First-principles data

Within r²SCAN+rVV10, trigonal Ge3C3Sb2 in P3 is found to have a ρ of 5.10 g/cm³, a ΔE vs. competing phases of 35 meV/atom, an E_coh of 5.08 eV per atom and a DOS at EF of 0.06 per eV per atom.
When HgSe (F-43m) is measured, the volume is 28.15 Å³/atom (diffraction). Within r²SCAN+rVV10, zinc-blende mercury selenide in F-43m is found to have a volume per atom of 29.0 Å^3/atom.